DFT results

1. orthorhombic LiInSnO4 (Imma, No. 74): HSE06 net moment 0.0 μB/atom
2. triclinic BiZrO4 (P-1, No. 2): r²SCAN lattice thermal conductivity along a at 300 K by the Boltzmann equation in r2SCAN 2.50 W/(m K), lattice thermal conductivity along b at 300 K by the Boltzmann equation in r2SCAN 2.34 W/(m K), lattice thermal conductivity along c at 300 K by the Boltzmann equation in r2SCAN 2.19 W/(m K), free path beyond which half of the heat is carried at 300 K by the Boltzmann equation in r2SCAN 20.7 nm, mean lattice thermal conductivity with one isotope of each element at 300 K by the Boltzmann equation in r2SCAN 2.35 W/(m K), share of the heat-carrying phonons' scattering that is by four-phonon collisions at 300 K by the Boltzmann equation in r2SCAN 7.5 %
3. PdS (P42/mmc): HSE06 calculated band gap 1.0 eV; vs measured: PdS (P42/m): band gap 1.6 eV
4. trigonal Co6H (P-31m, No. 162): r²SCAN energy of formation 0.0 eV/atom
5. rhombohedral Sr2Pd3In (01-15) surface (R-3m, No. 166): r²SCAN surface energy 0.8 J/m2
6. Ta4Ni2C (Fd-3m): r²SCAN volume 14 Å³/atom
7. AlTi4N3 MAX phase: r²SCAN phonon-limited resistivity at 300 K 45 μΩ cm; vs measured: resistivity 200 μΩ cm (ceramic)
8. B2 ScPt (Pm-3m): PBEsol bulk modulus 152 GPa
9. Hf4CdZn (Cmmm), (110) surface: r²SCAN surface energy 1.9 J/m2
10. cubic Cs2MgInBr6 (Fm-3m, No. 225): r2SCAN+rVV10 density 4.42 g/cm³, energy above competing phases 70 meV/atom, cohesive energy 3.09 eV/atom, states at Fermi level 0.23 per eV per atom
11. monoclinic Ag2SiS3 (P2_1/c, No. 14): HSE06 energy of formation -0.5 eV/atom
12. monoclinic LaWBO6 (P2_1, No. 4): r2SCAN with the gap of HSE06, with independent particles highest principal long-wave refractive index 1.95, energy of the single oscillator that stands for its dispersion 9.9 eV
13. orthorhombic La4AuTe3 (Cmmm, No. 65): HSE06 calculated band gap 0.0 eV
14. trigonal Ti3TaGe2C2 (P3m1, No. 156): r²SCAN density 7.61 g/cm³, energy above competing phases 6 meV/atom, cohesive energy 6.43 eV/atom, states at Fermi level 0.40 per eV per atom
15. trigonal Li2HfN2 (P-3m1, No. 164): r²SCAN volume 10 Å³/atom
16. CaBiO3 (R3): strained cells' levels (r2SCAN, without spin-orbit coupling) electrons' deformation potential 3.6 eV
17. tetragonal GaPbBi (I4mm, No. 107): r2SCAN+rVV10 bulk modulus 48 GPa
18. rhombohedral Fe8Ga (R-3, No. 148): r2SCAN, for the best-conducting or the mean polarisation (remark: above a zero of ε1 at 2.82 eV that is too damped to count) energy of the lowest plasmon for the best-conducting or the mean polarisation 16.26 eV
19. Cs2TeO3 (P321): G0W0@r2SCAN, before the exciton calculated band gap by G0W0, before the exciton 5.95 eV
20. hexagonal Ba5V3O13 (P6_3/m, No. 176): r2SCAN, with HSE06's ε∞ highest vibration at Γ, with the longitudinal shift 894 cm⁻¹, width of negative permittivity between 770 and 1250 cm⁻¹ 66.7 cm⁻¹
21. Y3Sc2Al3O12 garnet: r²SCAN energy of formation -3.7 eV/atom
22. shandite-type Pd3Tl2S2: r2SCAN+rVV10 energy of formation -0.4 eV/atom
23. orthorhombic Co5Ge (Cmmm, No. 65): r²SCAN net moment 1.4 μB/atom
24. hexagonal YCo3Ga2 (P6/mmm, No. 191): r²SCAN volume 15 Å³/atom; vs measured: volume 15.18 Å³/atom (diffraction)
25. La4Sb2O9 (P1): r2SCANh calculated least direct gap 3.67 eV, calculated band gap with spin-orbit coupling 3.41 eV, density 5.21 g/cm³, energy above competing phases 159 meV/atom
26. monoclinic BaGaAlO4 (C2, No. 5): HSE06 volume 15 Å³/atom
27. rhombohedral Y2Mn5Co12 (R3m, No. 160): r²SCAN density 7.50 g/cm³, energy above competing phases 47 meV/atom, cohesive energy 4.38 eV/atom, states at Fermi level 0.69 per eV per atom
28. orthorhombic Ti2GaSi3 (Amm2, No. 38): r²SCAN net moment 0.0 μB/atom
29. monoclinic Cu2Ga2Se3S (30-1) surface (C2, No. 5): r2SCAN+rVV10 surface energy 0.7 J/m2
30. AgZn2InPo4 (I-42m): HSE06 calculated least direct gap 0.08 eV, calculated band gap with spin-orbit coupling 0.00 eV
31. tetragonal PbTe2 (111) surface (I4/mcm, No. 140): r²SCAN surface energy 0.2 J/m2
32. monoclinic TiTa5C5 (C2/m, No. 12): r²SCAN ratio of the second-greatest to the greatest of the three principal plasma energies 0.97, share of sunlight that a flat surface absorbs 45 %, transmittance of daylight through a film 10 nm thick 25 %, plasmonic quality −ε1/ε2 at 633 nm 0.00, reflectance at 633 nm 50 %, contrast of the reflectance between polarisations at 633 nm 7 points